HSE06 hybrid DFT gives delafossite AgInO2 (+2.4% axial strain in the [1-100] direction) (remark: without LO-TO splitting) a top optical phonon of 611 cm-1. In the lab, unstrained AgInO2 (3-layer polytype, R-3m) shows a highest zone-centre phonon of 614 cm⁻¹ (powder, Raman).
r2SCAN+D3(BJ) predicts that RaIn2Br6 (space group R3) (remark: without LO-TO splitting) has a top optical phonon of 227 cm-1.
PET-OMAD-S (machine-learned potential) predicts that GaAl3Sb4 (space group I-42m) (remark: without LO-TO splitting) has a top optical phonon of 328 cm-1.
SevenNet-0 (machine-learned potential) gives Cd4Hg2Se2TeS3 (space group C2) (remark: without LO-TO splitting) a top optical phonon of 237 cm-1.
MACE-MPA-0 (machine-learned potential) gives IrRuGe4 (space group P4/mmm) (remark: without LO-TO splitting) a top optical phonon of 199 cm-1.
DFT-LDA predicts that cubic CsO4Cl (remark: without LO-TO splitting) has a top optical phonon of 1072 cm-1.
rVV10 gives Sc2Si4O11 (space group P-1) (at the lattice parameters of Al2Si4O11) (remark: without LO-TO splitting) a top optical phonon of 1066 cm-1.
HSE06 hybrid DFT predicts that Pb4GeSn3 (space group Amm2) (remark: without LO-TO splitting) has a top optical phonon of 195 cm-1.
r2SCAN meta-GGA gives ZrZnPb2 (space group P4/mmm) (at 1.5 GPa) (remark: without LO-TO splitting) a top optical phonon of 162 cm-1.
optB88-vdW gives SnGe3O6 (space group R3) (remark: without LO-TO splitting) a top optical phonon of 610 cm-1.
r2SCAN meta-GGA predicts that Pb6CdSe7 (space group I4/mmm) (remark: without LO-TO splitting) has a top optical phonon of 181 cm-1.
r2SCAN meta-GGA predicts that Ba2Ta2O7 (space group Imma) (at the lattice parameters of Ba2Bi2O7) (remark: without LO-TO splitting) has a top optical phonon of 752 cm-1.